Computed values

At the GW (G0W0@PBE) level, Sb2Se2Te in R-3m shows a theoretical smallest direct gap of 0.315 eV. According to HSE06@PBE, SSeW in P-3m1 has a theoretical smallest direct gap of 2.232 eV. In experiments on SSeW (alloy, P63/mmc), the optical gap is 1.77 eV (1 layer, micro-photoluminescence peak).